MoSSe (Pmma), neutral vacancy on the S sublattice (V_S), 24-atom cell by rev-vdW-DF2 -> calculated largest gap near EF 0.234 eV, calculated energy gap between occupied and unoccupied states 0.234 eV [lab value: MoSSe (Janus 1H monolayer, P3m1): optical gap 1.75 eV (monolayer, 77 K, photoluminescence)]
cubic boron nitride, Co dopant on a B site (Co_B), 12.5% Co by HSE (remark: doubtful) -> calculated largest gap near EF 1.758 eV [lab value: undoped BN (zincblende, F-43m): band gap 6.4 eV (300 K)]